Li3Ce2C4O12F [P63/mmc] by DFT (PBEsol) => volume per atom 10.9 Å³ per atom
As2 S6 Sr1 [P-31m] by TM => volume per atom 23.2 Å³ per atom
Al3 Cu2 [P-3m1] by r2SCAN+D4 => volume per atom 14.4 Å³ per atom
As3 Cd2 P1 Pb1 Sn1 [P1] by SevenNet-0 (machine-learned potential) => volume per atom 29.7 Å³ per atom
rutile IrO2 by HISS => volume per atom 10.3 Å³ per atom; vs observed: volume 10.68 Å³/atom (diffraction)
ordered Hf0.5Ti1.5Sn [Amm2] by DFT (PBEsol) => volume per atom 18.7 Å³ per atom
Mo3 Nb2 Ta1 [Pmma] by r2SCAN meta-GGA => volume per atom 16.7 Å³ per atom
Mg2 O4 Sn1 [Pbam] by r2SCAN meta-GGA => volume per atom 11.1 Å³ per atom